Calculated properties

According to DFT-PBEsol, monoclinic Nb-Cu-Rh compound Nb₁₀CuRh (C2/m) has a transverse speed of sound in a polycrystal of 2.573 km/s and an elastic Debye temperature of 337.4 K. According to DFT-r2SCAN, a sulfur-for-carbon substitution (S_C) in trigonal scandium carbide Sc₃C₂ (P3̄m1) (substituted fraction x = 1/14) has a lattice constant a of 3.380 Å, a lattice constant c of 8.431 Å, a mean distance from the doped site to its 6 nearest neighbours of 2.531 Å and a change in volume per atom of 0.204 %. At the PET-OMat-S (machine-learned potential) level, tetragonal sodium praseodymium oxide NaPrO₂ (I4₁/amd) shows a volume of 16 Å³/atom. At the MS-PBEl level, the tetragonal barium orthogermanate(001) surface (I4/mmm) (12.9 Å slab) (remark: doubtful: it includes the strain energy of another functional's geometry) shows a surface energy of 0.2 J/m2. At the DFT-HSE06 level, hexagonal Au-Al compound AuAl (P6₃/mcm) (remark: doubtful: it includes the strain energy of another functional's geometry) shows a formation energy of -0.3 eV/atom. In experiments on AuAl (phase not stated), the formation enthalpy is -18.5 kcal/mol (298 K). According to DFT (LDA), a titanium-for-lead substitution (Ti_Pb) in rock-salt lead telluride (substituted fraction x = 1/16) (remark: doubtful: the moment doesn't fit the electron count, so bands are partly filled on this k-mesh) has a net spin moment of the cell of 1.513 μB and a largest spin moment on one atom of 1.481 μB. According to PBEsol+DMFT, cubic zinc orthotitanate (Fd3̄m) has a largest lasting moment of a d shell in the paramagnet of 0.012 μB and a largest instantaneous moment of a d shell of 1.201 μB. At the DFT-r2SCAN level, ScO2 (C2/m) shows a volume of 11 Å³/atom. According to rSCAN, hexagonal ditantalum nitride (P3̄1m) has a density of states within about 0.4 eV of the Fermi level of 0.353 states/eV per atom. According to DFT-HSE06, the cubic Hf-Co-Ni-In compound HfCoNiIn(110) surface (F4̄3m) (8.7 Å slab) has a density of states within about 0.2 eV of the Fermi level of 0.389 states/eV per atom, a spin polarisation near the Fermi level of -10.78 % and a largest spin moment on one atom of 1.681 μB. At the DFT-HSE06 level, triclinic strontium zirconium oxide Sr₄Zr₄O₁₁ (P1) shows a calculated widest gap near the Fermi level of 3.189 eV and a calculated gap between filled and empty levels of 1.225 eV. At the DFT-HSE06 level, the tetragonal Mg-Ti-Au compound MgTiAu₄(110) surface (P4/mmm) (4.8 Å slab) shows a density of states within about 0.2 eV of the Fermi level of 0.688 states/eV per atom. According to DFT-r2SCAN, the orthorhombic cesium lead iodide(100) surface (Cmcm) (9.4 Å slab) has an electron affinity of 3.1 eV. According to DFT-PBEsol, orthorhombic Co-Ni-Zn compound CoNi₅Zn₆ (Cmmm) (remark: doubtful: it relaxed to a cell whose proportions differ from the given one's by over 8%) has a formation energy of -0.2 eV/atom. According to DFT-r2SCAN, the hexagonal Cu-Al compound Cu₁₁Al(101̄0) surface (P6̄2m) (3.8 Å slab) has a density of states within about 0.2 eV of the Fermi level of 0.343 states/eV per atom. According to B1WC, a phosphorus-for-selenium substitution (P_Se) in orthorhombic S2 Sc2 Se1 (Immm) (substituted fraction x = 1/7) (remark: doubtful: differences from other cells or methods may come from unequal k-meshes, smearings or other settings) has a largest spin moment on one atom of 0.324 μB. At the DFT-HSE06 level, the trigonal manganese cobalt germanide Mn₂Co₃Ge(101̄0) surface (P3̄m1) (10.4 Å slab) (remark: doubtful) shows a work function of 4.4 eV. According to DFT-PBEsol, the (100) surface of SrAuCuSi2 (I-4m2) (8.5 Å film) has a surface energy of 1.1 J/m2. According to HSE06+D3, tetradymite-type Sb₂SeTe₂ has a calculated widest gap near the Fermi level of 0.331 eV and a calculated gap between filled and empty levels of 0.331 eV. When it is measured, the band gap is 0.34 eV (296 K, optical transmission). According to DFT-r2SCAN, monoclinic Pd-Au-Cu compound Pd₃Au₄Cu (C2/m) has a volume of 16 Å³/atom. According to DFT-HSE06, a neutral oxygen vacancy (Vac_O) (next to 1 Mo) in tetragonal titanium vanadium molybdenum oxide TiV₂MoO₁₀ (P4) (28 atoms per supercell) has a calculated gap between filled and empty levels of 1.307 eV and a net spin moment of the cell of 2 μB. According to r2SCAN+rVV10, a palladium-for-nickel substitution (Pd_Ni) (site 5 of 5) in orthorhombic Co-Ni compound CoNi₅ (Amm2) (substituted fraction x = 1/30) has a density of states within about 0.4 eV of the Fermi level of 1.244 states/eV per atom, a spin polarisation near the Fermi level of -76.35 %, a net spin moment of the cell of 32.25 μB and a largest spin moment on one atom of 2.049 μB. At the DFT-r2SCAN level, the monoclinic calcium chromium oxide Ca₂Cr₃O₈(110) surface (C2/m) (15.3 Å slab) shows an ionization potential of 4.7 eV. At the DFT-HSE06 level, HfZrTiNi4AsP3 (Pm) (remark: doubtful: it includes the strain energy of another functional's geometry) shows an energy of mixing from HfZrTiNi4As4 and HfZrTiNi4P4 in the Pm structure of -11.36 meV/atom. At the PBE0 level, a neutral P vacancy (site 3 of 4) in In5AlP6 (Pmm2) (24-atom cell) (remark: doubtful) shows a net spin moment of the cell of 0.499 μB and a largest spin moment on one atom of 0.060 μB. At the DFT-r2SCAN level, an indium-for-magnesium substitution (In_Mg) in tetragonal Bi1 C1 La2 Mg1 (P4/mmm) (substituted fraction x = 1/6) shows a substitution energy of 0.5 eV. According to r2SCAN+rVV10+SOC, tetragonal Cd1 Pt10 Sb1 Si2 (I4/mmm) has a calculated band gap of 0.0 eV. At the HISS level, a neutral hafnium vacancy (V_Hf) (site 2 of 2) in a sheet of hafnium titanium selenide Hf₃TiSe₈ (36 atoms per supercell) (remark: doubtful: this k-mesh is coarse for a metal) shows a work function of 6.6 eV. According to DFT-r2SCAN, neutral antisite gallium on the antimony sublattice (Ga_Sb) in rhombohedral gallium antimonide (R3̄m) (28 atoms per supercell) has a mean outward shift of the defect site's first shell of neighbours of -0.175 Å and a largest shift of a host atom of 0.179 Å. At the DFT-HSE06 level, orthorhombic Zr-Co-Sn compound Zr₂Co₂Sn (Cmmm) shows a density of states within about 0.2 eV of the Fermi level of 0.555 states/eV per atom. According to DFT-PBEsol, a neutral boron vacancy (V_B) (site 1 of 2) in monoclinic B3 Cd5 Cl1 O9 (Cm) (relative to the pure elements, supercell of 36 atoms) has a formation energy of 9.6 eV. According to r2SCAN+D3(BJ)-ATM+SOC, a neutral interstitial hydrogen atom (Hᵢ) in rhombohedral tantalum molybdenum sulfide TaMoS₄ (R3m) (relative to the pure elements, supercell of 24 atoms) has a formation energy of -0.5 eV.